Simulation summary

K2CuSbCl6 (Fm-3m) by HSE03 => theoretical smallest direct gap 2.697 eV
ordered Ta<sub>0.25</sub>Nb<sub>0.75</sub> (Fm-3m) by LDA => density of states within about 0.2 eV of the Fermi level 1.465 states/eV per atom, mean Fermi velocity 5.340 10⁵ m/s
CaYb (Pmmn) by PET-OMat-S (machine-learned potential) (remark: doubtful: it relaxed to a cell whose proportions differ from the given one's by over 8%) => volume 35.0 Å³ per atom
Hf<sub>2</sub>Si<sub>3</sub>C<sub>3</sub>Sn<sub>2</sub> (R3m) by LDA => volume 15.7 Å³ per atom
cubic GeTe (Fm-3m) by LDA => bulk modulus 60 GPa [measured: GeTe (rhombohedral, R3m): bulk modulus 38.7 GPa (ceramic, 300 K, derived from ultrasonic sound velocities)]
VSeO<sub>5</sub> (Pnma) by SevenNet-l3i5 (machine-learned potential) => lowest optical phonon at the zone centre (negative if imaginary) -356.5 cm⁻¹
SiO2 (I41/amd) by PBE => theoretical smallest direct gap 6.420 eV [measured: SiO2 (P42/mnm): optical gap 8.75 eV (single crystal, 290 K, optical absorption threshold)]
Ni<sub>9</sub>FeMn<sub>2</sub> (Cmmm), +2% (001) biaxial strain by vdW-DF-cx => density of states within about 0.4 eV of the Fermi level 0.909 states/eV per atom, spin polarisation near the Fermi level -9.37 %, largest spin moment on one atom 3.204 μB
ZnCdSn4O6 (Cm), +1.5% biaxial strain in the (010) plane by PBE => volume 18.4 Å³ per atom
SrBaAs (I4/mmm) by SevenNet-l3i5 (machine-learned potential) => elastic constant C44 8.11 GPa
Zn<sub>2</sub>CuO<sub>3</sub> (P3m1), P3m1 ordered phase, 17% dissimilar pairs by PBE => formation energy -1.09 eV per atom
Co<sub>5</sub>Sr<sub>4</sub>As<sub>5</sub> (Cmcm) by PBE => largest spin moment on one atom 1.330 μB
AgAuCuBi (P3m1) by PBEsol => density 12.55 g/cm³, mean distance to the nearest neighbour 2.731 Å, lattice constant a 3.163 Å, lattice constant c 8.811 Å, mean distance from the Bi site to its 12 nearest neighbours 3.090 Å
cubic HfPbO<sub>3</sub> (Pm-3m) by PBEsol (remark: doubtful) => hole mass (harmonic mean over directions) 0.462 m_e
Ti2CrN3 (Immm) by SevenNet-l3i5 (machine-learned potential) (remark: without LO-TO splitting) => highest zone-center phonon frequency 553 cm⁻¹
AlGaNAs (P3m1), +2% (0001) biaxial strain, out-of-plane dimension fixed by SevenNet-0 (machine-learned potential) => energy relative to the unstrained cell 6.964 meV/atom, mean in-plane stress, positive in tension 3.155 GPa
InCu<sub>2</sub>Ag (F-43m) by PBEsol => density of states within about 0.2 eV of the Fermi level 0.267 states/eV per atom, mean Fermi velocity 12.86 10⁵ m/s, elastic constant C11 116.0 GPa, elastic constant C12 122.9 GPa, elastic constant C44 47.82 GPa
SnSi<sub>2</sub>CGe<sub>2</sub> (P3m1) by PBEsol => lattice constant a 3.791 Å, lattice constant c 9.332 Å, density 4.750 g/cm³, mean distance to the nearest neighbour 2.189 Å
TiFeBiPbO<sub>6</sub> (Imm2), +3% (001) biaxial strain, out-of-plane dimension fixed by PBEsol => net magnetic moment 0.50 μB per atom
NiLa<sub>2</sub>SiO<sub>6</sub> (P4/mmm) by PBEsol (remark: not the ground state) => density of states within about 0.2 eV of the Fermi level 0.159 states/eV per atom, spin polarisation near the Fermi level -58.09 %, largest spin moment on one atom 0.413 μB
TiWSe<sub>3</sub>Te, 2D sheet by r²SCAN (remark: doubtful) => work function 5.64 eV
BaGdAuAl3 (Fddd) by PBE+U => formation energy -0.41 eV per atom
TiSnSr<sub>3</sub>O<sub>7</sub> (I4mm) by rigid-ion Morse (force field) => volume 13.8 Å³ per atom
spinel Ni<sub>2</sub>GeO<sub>4</sub>, +0.8% (001) biaxial strain by rigid-ion Morse (force field) => volume 10.2 Å³ per atom
CuPt-ordered In<sub>0.5</sub>Ga<sub>0.5</sub>P, -2.4% (10-10) biaxial strain by PBE => volume 22.9 Å³ per atom
Zn2Cd2HgSe5 (P3m1) by PET-MAD-S 1.6 (machine-learned potential) => elastic constant C44 15.53 GPa
NiCoRu (C2/m), +3% uniaxial deformation along [010] by r²SCAN => density of states within about 0.2 eV of the Fermi level 1.096 states/eV per atom, spin polarisation near the Fermi level -35.41 %, largest spin moment on one atom 1.988 μB
SnZrPbSrO<sub>6</sub> (I-4) by vdW-DF-C09 => mean electron effective mass 0.42 electron masses
ordered In<sub>0.5</sub>Al<sub>1.5</sub>O<sub>3</sub> (R3), +2% (0001) biaxial strain, out-of-plane dimension fixed by PBEsol => mean distance to the nearest neighbour 1.926 Å, shortest distance from In to its first shell of neighbours 2.094 Å, longest distance from In to its first shell of neighbours 2.302 Å
SrHfO3 (Imma), -0.5% uniaxial strain along [100] by GLLB-SC => theoretical smallest direct gap 7.218 eV [measured: SrHfO3 (Pnma): band gap 6.1 eV (film, spectroscopic ellipsometry)]
ordered W<sub>0.5</sub>Mo<sub>0.5</sub>STe (P-6m2) by LDA (remark: without LO-TO splitting) => highest zone-center phonon frequency 408 cm⁻¹
MnCrSb<sub>2</sub>O<sub>6</sub> (R3) by PBE+U => volume 13.2 Å³ per atom